Calculated properties

crystal	symmetry	system	method	remark	result	observed
Ni6B5	Pnma, #62	-	r2SCAN meta-GGA	-	volume 8.1 Å³ per atom	-
NaCuTe	P63/mmc	-	r2SCAN+rVV10	-	volume 23.3 Å³ per atom	NaCuTe (P4/nmm): volume 22.73 Å³/atom (diffraction)
CsKC4Bi3Se	Pm, #6	-	r2SCAN+rVV10	-	bulk modulus 38 GPa	-
strontium pyrotantalate (Sr2Ta2O7)	Cmcm, #63	-	r2SCAN+rVV10	-	magnetic moment 0.00 μB per atom	-
K3LaIrO6	R-3c, #167	-	r2SCANh	-	formation energy -1.84 eV per atom	-
HfNi2Zn3	P6/mmm	-	RPBE	−1.04 eV on another face	adsorption energy of N by RPBE -2.08 eV	-
ordered Hf0.75Zr0.25C	Pm-3m, #221	-	DFT (PBEsol)	-	bulk modulus 246 GPa	-
V6MoSe11S3	R3, #146	-	r2SCAN+D4	-	exfoliation energy 18.8 meV/Å²	-
cadmium telluride (CdTe)	I-43d, #220	-	DD-RSH-CAM with spin-orbit coupling	-	computed excess of the least direct gap over the band gap by DD-RSH-CAM 0.00 eV	-
SrHfN2	Pna21, #33	-	r2SCAN meta-GGA	-	volume 18.1 Å³ per atom	-
Sr4YO4N	I4/m, #87	-	r2SCAN meta-GGA	-	volume 16.7 Å³ per atom	-
Co2TaAl	Fm-3m	-	r2SCAN, from the Fermi surface	-	mean plasma frequency 3.23 eV	-
Se2S	C2, #5	-	HSE06 hybrid DFT	-	computed band gap 2.06 eV	-
BaHf3V8O24	P-1, #2	-	HSE06 hybrid DFT	-	computed least direct gap 2.69 eV; density 4.62 g/cm³; energy above competing phases 47 meV/atom	-
In4Sb3P	Pmm2	-	r2SCAN+rVV10	-	shear modulus 24 GPa; Young's modulus 63 GPa	-
RbHfAsS	R3m, #160	-	r2SCAN meta-GGA	-	computed band gap 0.68 eV	-
magnesium telluride (MgTe)	Pnnm, #58	-	r2SCAN meta-GGA	-	volume 34.7 Å³ per atom	MgTe (P63mc): volume 33.00 Å³/atom (diffraction)
Ba3Sr9Bi4Br12	Pmmm	(001) surface	r2SCAN meta-GGA	-	surface energy 0.21 J/m²	-
nickel monophosphide (NiP)	Cmcm, #63	-	r2SCAN meta-GGA	-	formation energy -0.37 eV per atom	-
Ta6CN2	P312, #149	(20-21) slab	DFT (PBEsol)	-	surface energy 3.28 J/m²	-
Ca2NiSi3	Fmmm, #69	-	r2SCAN meta-GGA	-	bulk modulus 77 GPa	-
LiSrAs	P-6m2, #187	-	r2SCAN+rVV10	-	magnetic moment 0.00 μB per atom	-
Ca2Zr4Ta4C9	R-3m, #166	-	r2SCAN meta-GGA	-	formation energy -0.73 eV per atom	-
In2(CN2)3	R-3c, #167	-	HSE06 hybrid DFT	-	computed band gap 3.39 eV	-
Ag4Cd2Al3	R3m, #160	(0001) slab	DFT (PBEsol)	-	work function 4.37 eV	-
Y11Al2Ge8	I4/mmm	-	r2SCAN meta-GGA	-	volume 23.6 Å³ per atom	-
half-Heusler titanium nickel tin	-	-	r2SCAN meta-GGA	-	bulk modulus 137 GPa	bulk modulus 124.9 GPa
Fe3Ga2	I4/mmm, #139	(105) slab	r2SCAN meta-GGA	-	work function 4.68 eV	-
thallium(III) chloride (TlCl3)	R-3c, #167	-	HSE06 hybrid DFT	-	computed least direct gap 1.98 eV; computed band gap with spin-orbit coupling 1.97 eV	-
L21 Pd2MnAl	-	(331) slab	r2SCAN meta-GGA	-	surface energy 1.56 J/m²	-
GdMg11FeSi11O36	Pm, #6	-	HSE06 hybrid DFT	-	computed band gap 3.47 eV	-
V5W4S	Cmcm, #63	-	DFT (PBEsol)	-	formation energy -0.29 eV per atom	-